DFT results

According to DFT (PBEsol), Bi$_{2}$FeO$_{6}$Ru (space group Pmm2) (remark: doubtful) has a density of states within about 0.2 eV of the Fermi level of 0.378 states/eV per atom, a spin polarisation near the Fermi level of -58.17 % and a largest spin moment on one atom of 3.521 μB.
At the DFT (PBE) level, AgAlAu$_{4}$La$_{2}$ (space group R-3m) (in the La$_{2}$Au$_{4}$AgPb lattice) shows a density of states within about 0.2 eV of the Fermi level of 0.571 states/eV per atom.
According to DFT (PBEsol), Mo$_{2}$W (space group P-3m1) (-0.5% (0001) biaxial strain) has a density of states within about 0.2 eV of the Fermi level of 0.557 states/eV per atom, a mean Fermi velocity of 7.648 10⁵ m/s, an energy relative to the unstrained cell of 1.136 meV/atom and a mean in-plane stress, positive in tension of -2.206 GPa.
In experiments on unstrained FeO6Pb2Ta (alloy, R3m), the ordered moment is 3.08 μB (for Fe, 10 K, neutron powder diffraction). At the DFT (PBE) level, FeO$_{6}$Pb$_{2}$Ta (space group P4/mmm) (in the Ba$_{2}$FeTaO$_{6}$ lattice) shows a density of states within about 0.2 eV of the Fermi level of 0.251 states/eV per atom, a spin polarisation near the Fermi level of -58.13 % and a largest spin moment on one atom of 3.633 μB.
According to DFT (LDA), H$_{2}$LaNiSn (space group P6$_{3}$/mmc) (-1.5% strain applied along the [0001] axis) has a density of states within about 0.2 eV of the Fermi level of 0.357 states/eV per atom.
According to PBE+D3(BJ), LaVN2Br2 (space group Pmm2) (on the lattice of LaNbN2Br2) (remark: doubtful) has a density of states within about 0.2 eV of the Fermi level of 0.148 states/eV per atom.
According to r²SCAN+D3(BJ), hcp Li has a density of states within about 0.2 eV of the Fermi level of 0.449 states/eV per atom and a mean Fermi velocity of 8.443 10⁵ m/s.
At the rev-vdW-DF2 level, BaTe$_{6}$Zr (space group Amm2) (+1.5% biaxial strain in (001), no Poisson relaxation) (remark: doubtful) shows a density of states within about 0.2 eV of the Fermi level of 0.390 states/eV per atom.
At the DFT (LDA) level, CoFeMn$_{2}$ (space group Pmm2) (remark: doubtful) shows a density of states within about 0.2 eV of the Fermi level of 1.163 states/eV per atom and a mean Fermi velocity of 2.729 10⁵ m/s.
According to DFT (PBE), AuB$_{2}$C$_{2}$Li (space group P-3m1) (in the LiAgB$_{2}$C$_{2}$ lattice) has a density of states within about 0.2 eV of the Fermi level of 0.216 states/eV per atom.
At the DFT (PBE) level, Hf$_{4}$Si$_{5}$W (space group R-3m) (remark: doubtful) shows a density of states within about 0.2 eV of the Fermi level of 0.279 states/eV per atom.
According to DFT (r2SCAN), L11 CuNi has a density of states within about 0.2 eV of the Fermi level of 0.800 states/eV per atom and a mean Fermi velocity of 3.699 10⁵ m/s.
According to DFT (PBE), GeSi4C4Sn (space group Imm2) (-1% biaxial strain in the (001) plane) has a density of states within about 0.2 eV of the Fermi level of 0.099 states/eV per atom and a mean in-plane stress, positive in tension of -2.997 GPa.
At the LDA (VWN) level, Nb2Si3C5 (space group R3m) shows a density of states within about 0.2 eV of the Fermi level of 0.249 states/eV per atom.
According to DFT (PBE), TiNbRu2 (space group Pmma) has a density of states within about 0.2 eV of the Fermi level of 0.660 states/eV per atom.
At the DFT (PBE) level, Ru3Si (space group Fm-3m) shows a density of states within about 0.2 eV of the Fermi level of 1.314 states/eV per atom, a mean Fermi velocity of 2.377 10⁵ m/s, a spin polarisation near the Fermi level of 9.34 % and a largest spin moment on one atom of 1.054 μB.